First-principles data

GGA-PBE gives a $\mathrm{C_{N}}$ center (next to 4 Hf and 2 Ti) in HfTiN (space group No. 65) (1 in 8) a density of states within about 0.4 eV of the Fermi level of 0.499 states/eV per atom.
WC gives a neutral Mn-on-S antisite in Mn2FeSSe2 (space group P3m1) (24-atom cell, from the pure elements) (remark: doubtful: it includes the strain energy of another functional's geometry) a defect formation energy of 2.0 eV.
LAK gives a neutral W vacancy (6-fold site) in CdZnW2O8 (space group P2) (24-atom cell) a net spin moment of the cell of 6 μB and a largest spin moment on one atom of 1.076 μB.
GGA-PBE gives the Cu$_3$Pt (111) surface (space group No. 221) (4.3 Å film) a theoretical band gap of 0.0 eV. In the lab, bulk Cu3Pt (ordered L1_2, Pm-3m) shows a band gap of 0 eV (metallic, no gap).
GGA-PBE gives the HfNbCN (110) surface (space group No. 123) (6.7 Å film) a surface energy of 1.5 J/m².
r²SCAN gives a $\mathrm{Cl_{S}}$ center (next to 2 Nb and 1 Ti) in TiNbS$_4$ (space group No. 65) (1 in 16) a density of states within about 0.4 eV of the Fermi level of 0.438 states/eV per atom.
SCAN gives a neutral Al vacancy (site 1 of 3) in TiAl2 (space group Cmmm) (36-atom cell) a density of states within about 0.4 eV of the Fermi level of 0.510 states/eV per atom.
MACE-MPA-0 (machine-learned potential) gives Ta$_2$NbWO$_8$ (space group No. 2) (remark: doubtful: it relaxed to a cell whose proportions differ from the given one's by over 8%) a transverse speed of sound in a polycrystal of 2.557 km/s and an elastic Debye temperature of 371.1 K.
r²SCAN predicts that Hf3Nb2C5 (space group C2/m) has a lattice constant a of 5.596 Å, a lattice constant b of 3.231 Å and a lattice constant c of 13.35 Å.
PBE+D3(BJ) predicts that a 2D sheet of MoSTe (space group No. 160) (5 layers) (remark: doubtful) has a work function of 3.3 eV.
GGA-PBE predicts that the Co (111) surface (space group No. 225) (6.1 Å film) has a net moment of 1.7 μB per atom.
PET-OMat-S (machine-learned potential) predicts that the Ta$_2$NbP$_3$ (10$\bar{1}$0) surface (space group No. 189) (4.9 Å film) has a surface energy of 2.2 J/m².
PBE+D3(BJ) gives a neutral $\mathrm{V_{N}}$ center in β-ZrNI (24-atom cell, from the pure elements) a defect formation energy of 3.1 eV.
GGA-PBE predicts that Hf$_4$CN$_3$ (space group No. 221) (remark: doubtful) has an energy of mixing from HfC and HfN in the Fm-3m structure of -45.77 meV/atom.
PBE+D3(BJ) predicts that the (010) surface of CdSb (space group Pbca) (4.1 Å film) has an ionization potential of 4.4 eV.
GGA-PBE gives a neutral Si vacancy in GeSiO4 (space group P21/c) (36-atom cell) (remark: doubtful: the moment doesn't fit the electron count, so bands are partly filled on this k-mesh) a net spin moment of the cell of 3.604 μB and a largest spin moment on one atom of 0.492 μB.
rSCAN predicts that the chalcopyrite ZnSnAs$_2$ (110) surface (8.3 Å film) has a theoretical smallest direct gap of 1.054 eV. In the lab, bulk ZnSnAs2 (I-42d) shows a band gap of 0.73 eV.
GGA-PBEsol gives YScAl4N6 (space group Cm) a mean electron mass of 0.76 electron masses.
PET-OMat-S (machine-learned potential) predicts that a $\mathrm{Sb_{Si}}$ center in Mg$_2$SnSiN$_4$ (space group No. 82) (under +3% of biaxial strain in the (001) plane, 1 in 4) has a substitution energy of 4.3 eV.
GGA-PBE predicts that the Ca$_2$AgSi (010) surface (space group No. 38) (3.9 Å film) has a mean distance to the nearest neighbour of 2.775 Å, a distance between the film's outermost nuclei of 2.977 Å and a shortest distance between two atoms of 2.589 Å.
MACE-MPA-0 (machine-learned potential) predicts that a neutral $\mathrm{V_{O}}$ center (site 2 of 3) in Ta$_2$O$_5$ (space group No. 65) (28-atom cell, Ta-rich) has a defect formation energy of 0.9 eV.
GGA-PBEsol gives Si$_2$CGe (space group No. 186) a lattice constant a of 3.414 Å and a lattice constant c of 11.85 Å.
GGA-PBEsol predicts that the (010) surface of TiMo3N2 (space group Imm2) (6.3 Å film) has a work function of 3.9 eV.
revPBE predicts that the tetragonal HfO$_2$ (100) surface (3.6 Å film) has an ionization potential of 6.0 eV.
GGA-PBEsol gives a neutral $\mathrm{V_{Si}}$ center (next to 4 Si and 8 Ti) in NbTi$_3$Si$_4$ (space group No. 47) (32-atom cell, from the pure elements) a defect formation energy of 2.3 eV.
SCAN predicts that InB$_2$Al$_3$N$_6$ (space group No. 1) (remark: doubtful: the cells may differ in a second way, such as a distortion that only some of them made, so their differences needn't come from the stated change) has a mean electron mass of 0.47 electron masses.
r²SCAN+rVV10 predicts that paraelectric SbSI (space group Pnma) has a theoretical widest gap near the Fermi level of 1.877 eV and a theoretical gap between filled and empty levels of 1.877 eV. When it is measured, the optical gap is 1.95 eV (paraelectric, 300 K, optical absorption edge).
GGA-PBEsol predicts that a $\mathrm{Cd_{In}}$ center in InAlN$_2$ (space group No. 156) (under +1.5% of biaxial strain in the (0001) plane (on the ordered crystal's own axes), 1 in 9) (remark: doubtful: the moment doesn't fit the electron count, so bands are partly filled on this k-mesh) has a net spin moment of the cell of 0.777 μB and a largest spin moment on one atom of 0.109 μB.
DFT-LDA gives MoSi2-type CuZr$_2$ (remark: doubtful: it includes the strain energy of another functional's geometry) an energy of formation of -0.2 eV per atom. When it is measured, the formation enthalpy is -33 kJ/mol, or -0.114 eV per atom (by calorimetry).
PBE+D3(BJ) predicts that a 2D sheet of BiSbSeTe$_2$ (space group No. 12) (2 layers) has a theoretical band gap of 0.5 eV.
HSEsol gives the ScTlSe$_2$ (11$\bar{2}$0) surface (space group No. 166) (7.8 Å film) a theoretical smallest direct gap of 2.314 eV.
PBE+D3(BJ) gives the Al$_2$PAs (11$\bar{2}$0) surface (space group No. 156) (11.9 Å film) an electron affinity of 3.9 eV.